## MnPt3 (space group P63/mmc)
r²SCAN results
electronic DOS in a window of about ±0.2 eV centered on the Fermi energy: 0.775 states/eV per atom
near-E_F spin polarization: 8.92 %
largest local spin magnetic moment μ_spin: 4.150 μ_B
lab value: MnPt3 (Cu3Au type, Pm-3m): ordered moment 3.64 μB (for Mn, ordered state)

## CsKSiH6 (space group F-43m), (110) surface, 11.4 Å film
HSE results
ionisation energy: 4.9 eV

## pilsenite (Bi4Te3), point defect I_Te (6-fold site), 1 in 12
HSE results
calculated highest occupied to lowest unoccupied eigenvalue gap: 0.000 eV

## SrTe (space group P63/mmc), (10-10) surface, 11.9 Å film
GLLB-SC results
calculated band gap E_g: 3.8 eV
lab value: bulk SrTe (Fm-3m): smallest direct gap 3.6 eV (optical spectroscopy)

## Nb6Mo6Pb2SiGe (space group R3)
r2SCAN+SOC results
remark: doubtful: it includes the strain energy of another functional's geometry
formation enthalpy: -0.1 eV atom⁻¹

## Ni-Pt compound NiPt, (001) film, about 8 Å thick
GGA-PBEsol results
vacuum work function: 5.5 eV

## V2ReMoS8 (space group Pmm2), neutral O interstitial, 24-atom cell
rVV10 results
electronic DOS in a window of about ±0.4 eV centered on the Fermi energy: 0.356 states/eV per atom

## Sr-Mg-Y-Au compound SrMg2YAu4 (space group R-3m), neutral point defect V_Mg, 32-atom cell, from the pure elements
OFR2 results
remark: doubtful: it includes the strain energy of another functional's geometry
defect formation energy: 1.4 eV